Simulation summary

| formula | space group | case | method | remark | VBM depth below vacuum [eV] | experiment |
|---|---|---|---|---|---|---|
| CdHgS2 | I-42d | (110) surface, 8.3 Å film | HISS | - | 6.67 | - |
| Bi2Sb4Se4Te5 | Cm | two-dimensional (2D) nanosheet, 1 layer | r²SCAN+D3(BJ) | doubtful | 5.14 | - |
| Mg6S5Se(010) | C2/m | 5.5 Å film | HSE12s | - | 5.21 | - |
| tin monosulfide (SnS) | I4/m | (100)-oriented surface, 16.6 Å film | rev-vdW-DF2 | - | 5.29 | SnS (Pnma): ionisation energy 4.71 eV (single crystal, (100) face, XPS valence band edge and secondary electron cutoff) |
| CsNbTe4Tl2(100) | I-42m | 16.4 Å film | HISS | - | 5.81 | - |
| AsNa2Tl(010) | P2_1/m | 9.1 Å film | optPBE-vdW | - | 3.46 | - |
| InBiTe2 | R3m | (11-20) surface, 6.6 Å film | HSE06 | - | 4.67 | - |
| gallium diiodide (GaI2) | C2 | (100)-oriented surface, 20.6 Å film | HSE06 | - | 6.99 | - |
| CaIr2O6 | P-31m | (10-11) surface, 6.6 Å film | MVS | doubtful | 5.71 | - |
| CoLa2Si(11-20) | R3m | 8.1 Å film | HSE06 | - | 2.90 | - |
| magnesium selenate (MgSeO4) | I-4 | (100)-oriented surface, 8.1 Å film | vdW-DF3-opt1 | - | 8.89 | - |
| As4CaMg5(11-20) | P-3m1 | 8.6 Å film | HSE06 | - | 4.69 | - |
| O3SrTc | - | slab cut parallel to the (110) plane, about 10 Å thick (on the ordered crystal's own axes), with Se for the outermost O | WC | - | 4.10 | - |
| CrF6Tl2(11-20) | P-3m1 | 8.7 Å film | HSE06 | - | 8.11 | - |
| ordered PbS0.25Se0.75(010) | C2/m | 8.6 Å film | SCAN | - | 4.81 | - |
| Co2CuF8Sr(010) | Cmmm | 10.8 Å film | HSE06 | - | 6.90 | - |